DFT results

* ilmenite-type magnesium metagermanate (space group R-3, rhombohedral): PBE0@PBE calculated minimum direct band gap 6.585 eV; vs experimental value: MgGeO3 (Pbca): optical gap 5.68 eV (polycrystal, 295 K, diffuse reflectance)
* trigonal C3 Ta2 Zr1 (space group P-3m1, trigonal), Ti substituting for Ta, 1/8 substitution: DFT (PBE) mean density of states in a window of roughly ±0.4 eV centred on E_F 0.280 states/eV per atom
* tetragonal Mg1 O2 Zn1 (space group P4/mmm, tetragonal), F substituting for O (next to 4 Mg and 2 Zn), 1/16 substitution: SevenNet-0 (machine-learned potential) energy of substitution 0.98 eV
* B2 CoFe (space group Pm-3m), (110) surface, 11.9 Å film: vdW-DF mean density of states in a window of roughly ±0.2 eV centred on E_F 0.626 states/eV per atom, spin polarisation near the Fermi level -52.86 %, largest single-site spin moment (m_max) 2.948 μB